DFT results

Task: estimate the r2SCAN result for CsLaO$_6$SrW (space group F$\bar{4}$3m, no. 216).
Answer: energy of formation -2.80 eV per atom

Q: What does r2SCANh give for Ge$_2$O$_6$Pb (space group P$\bar{3}$1m, no. 162)?
A: The energy of formation is -1.53 eV per atom.

Task: estimate the PBE result for GdLuO$_3$ (space group R$\bar{3}$, no. 148).
Answer: energy of formation -3.44 eV per atom

Task: estimate the PBE result for SrMgZn (space group Pnma).
Answer: energy of formation -0.17 eV per atom

Task: estimate the vdW-DF3-opt2 result for Er2AuCl7 (space group C2).
Answer: energy of formation -1.98 eV per atom

Task: estimate the r2SCAN result for CI$_2$La$_2$ (space group R$\bar{3}$m, no. 166).
Answer: energy of formation -1.10 eV per atom

Q: What does r2SCAN give for La3Se4 (space group I-43d)?
A: The energy of formation is -2.30 eV per atom.
In experiments on La3Se4 (I-43d), the formation enthalpy is -1340 kJ/mol (298 K).

Q: What does r2SCAN+D4 give for B$_4$H$_4$S$_6$ (space group P1, no. 1)?
A: The energy of formation is -0.25 eV per atom.

Q: What does r2SCAN give for CdHg$_2$O$_6$Se (space group P$\bar{1}$, no. 2)?
A: The energy of formation is -0.78 eV per atom.

Task: estimate the PBE result for AgZnPS4 (space group I-4).
Answer: energy of formation -0.36 eV per atom

Q: What does HSE06 give for FeMnO$_4$Si (space group Cmc2$_1$, no. 36)?
A: The energy of formation is -2.20 eV per atom.

Task: estimate the r2SCAN result for B$_4$TaTi (space group Pmma, no. 51).
Answer: energy of formation -0.93 eV per atom